beta-quartz SiO2 was studied in Vashishta (force field), where its cell volume per atom equals 13 Å^3/atom. Experiment gives it a volume of 13.23 Å³/atom (diffraction).
Ba3Sr3Pb2S2 in P-4m2 was studied in LAK, where its theoretical energy gap equals 0.0 eV.